Computed values

compound & symmetry & system & expt. & functional & remark & result \\
\hline
alpha-PbO2-type tin(IV) oxide(0 0 1) & - & 5.2 Å film & SnO2 (rutile, P42/mnm): electron affinity = 4.5 eV (approximate, from conduction band minimum versus vacuum) & HSE06@PBE & - & electron affinity 6.20 eV \\
Ga4Al2P5N & C2 & Zn replacing Al, 1 in 6 & - & PET-OMAD-S (machine-learned potential) & - & substitution energy 1.40 eV \\
Cd2STe & Pmn21 & - & - & DFT (LDA) & - & shear modulus (Hill average) 16.77 GPa; Young's modulus (Hill average) 45.50 GPa; Poisson's ratio (Hill average) 0.357; longitudinal speed of sound in a polycrystal 3.674 km/s; transverse speed of sound in a polycrystal 1.732 km/s; elastic Debye temperature 189.9 K \\
TiSi3O8 & Immm & - & - & DFT-PBEsol & - & computed band gap 1.74 eV \\
rock-salt HfN & Fm-3m & (110) surface, 11.3 Å film & bulk HfN (Fm-3m): band gap = 0 eV (a metal, no gap) & DFT-PBE & - & computed band gap 0.00 eV \\
Li2CoCl4 & Cmmm & Fe replacing Co, 1 in 4 & - & DFT (r2SCAN) & - & net spin moment of the cell 13 μB; largest spin moment on one atom 3.687 μB \\
GaBSb2(11-20) & P3m1 & 6.0 Å film & - & optB88-vdW & doubtful & density of states within about 0.2 eV of the Fermi level 0.205 states/eV per atom \\
CoCu(10-10) & P63/mmc & 6.4 Å film & - & RPBE & doubtful: it includes the strain energy of another functional's geometry & surface energy 1.92 J/m² \\
CuZnS2 & P3m1 & Ag replacing Cu, under +2% of biaxial strain in the (0001) plane, 1 in 9 & - & DFT-PBE & doubtful: it includes the strain energy of another functional's geometry & substitution energy 0.54 eV \\
Mg6TeSeO12 & R-3 & - & - & rSCAN & - & mean electron effective mass 0.54 electron masses \\
cadmium dichloride (CdCl2) & - & Sb replacing Cd in a sheet, 25% Sb & - & DFT (LDA) & - & ionization potential 5.29 eV \\
FeNi3B2 & Fmm2 & - & - & DFT-PBE & - & density of states within about 0.2 eV of the Fermi level 0.806 states/eV per atom; spin polarisation near the Fermi level -28.98 %; largest spin moment on one atom 1.882 μB \\
rhombohedral elemental antimony(10-11) & - & 14.4 Å film & Sb (R-3m): work function = 4.7 eV & DFT-PBE & - & work function 4.47 eV \\
Ga3TeSe2 & - & 2D sheet & - & DFT (r2SCAN) & - & electron affinity 3.70 eV \\
AuInSe2 & R3m & neutral vacancy on the Au sublattice, 28-atom cell & - & DFT-PBE & doubtful: the average over energy may be far from the value at the Fermi level itself, and can even change the other way & density of states within about 0.4 eV of the Fermi level 0.242 states/eV per atom \\
ordered GaP0.2As0.8 & Cm & neutral P-on-Ga antisite defect (site 5 of 5), 30-atom cell, from the pure elements & - & PBE+D3(BJ) & doubtful: it includes the strain energy of another functional's geometry & formation energy 2.37 eV \\
TaW2(1 0 0) & Fmmm & 8.0 Å film & - & DFT-PBEsol & doubtful: the cells may differ in a second way, such as a distortion that only some of them made, so their differences needn't come from the stated change & surface energy 3.98 J/m² \\
elemental thallium (Tl) & P63/mmc & (0001) facet, 11.1 Å film & Tl (P63/mmc): work function = 3.84 eV (contact potential difference) & DFT-PBEsol & - & work function 3.53 eV \\
rock-salt LaAs & Fm-3m & - & volume = 28.72 Å³/atom (diffraction) & MACE-MPA-0 (machine-learned potential) & - & volume 29.8 Å³ per atom \\
PtNiGe2 & Pmn21 & - & - & DFT (r2SCAN) & - & formation energy -0.37 eV per atom \\
Ba4BiSb & I4mm & - & - & SevenNet-0 (machine-learned potential) & - & shear modulus (Hill average) 8.66 GPa; Young's modulus (Hill average) 22.70 GPa; elastic constant C11 23.51 GPa; elastic constant C12 13.09 GPa; elastic constant C13 16.69 GPa; elastic constant C33 54.55 GPa \\
Mg3CTe & Pm-3m & Se substituting for Te, 1 in 8 & - & PET-MAD-S 1.6 (machine-learned potential) & - & substitution energy -0.62 eV \\
NaBaPdH3 & P63/mmc & Sr substituting for Na, 1 in 6 & - & DFT-PBE & - & net spin moment of the cell 0.999 μB; largest spin moment on one atom 0.059 μB \\
Mg2CdZnO4 & R3m & - & - & DFT (r2SCAN) & - & computed widest gap near the Fermi level 1.888 eV; computed gap between filled and empty levels 1.888 eV \\